Computed values

According to EAM (force field), Au2Cu in P-3m1 has a cell volume per atom of 14.9 Å³/atom.
At the r²SCAN level, Mg2SnZnO4 in P4/mmm shows a cell volume per atom of 11.6 Å³/atom.
At the PET-MAD-S 1.6 (machine-learned potential) level, ordered Zn0.5Cd0.5Te0.5Se0.5 in Pmm2 shows a cell volume per atom of 28.6 Å³/atom.
According to GGA-PBEsol, InAl5N6 in R3 has a cell volume per atom of 11.2 Å³/atom.
According to GGA-PBE, B2 ScAl in Pm-3m has a cell volume per atom of 19.3 Å³/atom.
According to PET-MAD-S 1.6+D3(BJ) (machine-learned potential), VNbO5 in P1 has a cell volume per atom of 13.0 Å³/atom.
According to r²SCAN, NaLaZr2O6 in I-42m (remark: doubtful) has a cell volume per atom of 13.6 Å³/atom.
At the rigid-ion Morse (force field) level, cubic perovskite barium zirconate shows a cell volume per atom of 14.8 Å³/atom. In experiments on it, the volume is 14.73 Å³/atom (diffraction).
At the PBE+D3(BJ) level, TaW2ZrSe5S3 in Pm shows a cell volume per atom of 20.3 Å³/atom.
According to GGA-PBEsol, SnWO4 (tin tungstate) in I41md has a cell volume per atom of 12.4 Å³/atom. Experiment gives SnWO4 (Pnna) a volume of 13.65 Å³/atom (diffraction).
At the GGA-PBE level, ordered SrHf0.5Ti0.5O3 in P4/mmm shows a cell volume per atom of 13.3 Å³/atom.
According to PET-MAD-S 1.6 (machine-learned potential), ordered SnS1.25Se0.5Te0.25 in Cm has a cell volume per atom of 25.6 Å³/atom.
At the GGA-PBE level, MgZn2Cd3O6 in C2 shows a cell volume per atom of 14.6 Å³/atom.
According to GGA-PBEsol, MgLu in P-6m2 has a cell volume per atom of 25.7 Å³/atom. Experimentally, MgLu (Pm-3m) has a volume of 25.89 Å³/atom (diffraction).
At the SevenNet-l3i5 (machine-learned potential) level, LiCu2P2 in I4/mmm shows a cell volume per atom of 14.4 Å³/atom. Experiment gives LiCu2P2 (I4/mmm) a volume of 14.43 Å³/atom (diffraction).
At the PET-OMAD-S (machine-learned potential) level, ordered Ga0.75Al0.25As in R3m shows a cell volume per atom of 22.8 Å³/atom.
According to PET-OMAD-S (machine-learned potential), ordered InSb0.25As0.75 in P-43m has a cell volume per atom of 29.8 Å³/atom.
According to PET-OMat-S (machine-learned potential), V3AsP2 in Cmcm has a cell volume per atom of 14.0 Å³/atom.
At the rigid-ion Morse (force field) level, Rh2O3(II)-type alumina shows a cell volume per atom of 8.2 Å³/atom. In experiments on Al2O3 (R-3c), the volume is 8.47 Å³/atom (diffraction).
At the GGA-PBE level, PtPd2 in I4/mmm shows a cell volume per atom of 15.4 Å³/atom.
According to MACE-MPA-0 (machine-learned potential), ordered AlP0.5Sb0.5 in P3m1 has a cell volume per atom of 24.9 Å³/atom.
At the r²SCAN level, MoNiAl4 in I4/mmm shows a cell volume per atom of 17.1 Å³/atom.
At the GGA-PBEsol level, rock-salt cadmium sulfide shows a cell volume per atom of 19.7 Å³/atom. Measurements on CdS (F-43m) find a volume of 24.81 Å³/atom (diffraction).
According to PET-OMat-S (machine-learned potential), TiNi2Al3 in P-3m1 has a cell volume per atom of 13.9 Å³/atom.